Calculated properties

crystal; space group; case; functional; remark; cell volume per atom [Å³ per atom]; lab value
CoNiCu; P3m1; at 8 GPa; rSCAN; -; 11; -
tetragonal ReNCl; P4/nmm; -; r2SCAN meta-GGA; doubtful; 16; -
Ca2Sr2SiGe; P-4m2; -; r2SCAN meta-GGA; -; 34; -
rhombohedral tantalum sulfide (TaS2); R3m; at p = 6 GPa; optB88-vdW; -; 18; TaS2 (Fmm2) at ambient pressure: volume 35.06 Å³/atom (diffraction)
tetragonal Ti3Cr2C2N3; I4mm; at p = 12 GPa; vdW-DF2; doubtful; 10; -
tetragonal Ga8P7Sb; I-42m; -; r2SCAN meta-GGA; -; 21; -
21R-SiC; R3m; at 8 GPa; r2SCAN meta-GGA; -; 10; SiC (P3m1) at ambient pressure: volume 10.34 Å³/atom (diffraction)
monoclinic intermetallic Zr2Fe2Cu; C2/c; -; r2SCAN meta-GGA; -; 15; -